Computed values

| Crystal | Symmetry | experiment | Method | Result |
|---|---|---|---|---|
| uranyl bromide | R3̄m | - | r²SCAN+rVV10 | density 6.45 g/cm³; cohesive energy E_c 5.21 eV atom⁻¹ |
| Rh3Ru/Ru(0001) at +2% strain | - | - | PBE | mean d-band energy -2.05 eV; minimum energy change for swapping with a second-layer atom 0.46 eV; residual of OH from the linear scaling relationship (LSR) -0.02 eV; ORR overpotential η_ORR 1.53 V |
| NiAs2 | Pbca | volume = 16.03 Å³/atom (diffraction) | r2SCAN meta-GGA | mean atomic volume 16.0 A^3/atom |
| +1.5% strained Pt₃Au/Ir(111) surface at 120 °C | - | - | RPBE adsorption energies and vibrations in a desorption rate by detailed balance | desorption T 307 K |
| Li₂OsO₅ | R32 | - | r²SCAN+rVV10 | ΔE_f -1.45 eV atom⁻¹ |
| YOAt (0001) | R3̄m | - | r²SCAN+rVV10 | semilocal ionisation potential IP = E_vac − E_V 4.89 eV; semilocal electron affinity χ = E_vac − E_C 3.26 eV |
| Li₃TeI | P3̄m1 | - | HSE06 hybrid DFT | computed direct gap E_g^dir 2.99 eV |
| NiHf2S6 | P-3m1 | - | HSE06 hybrid DFT | computed band gap 0.70 eV |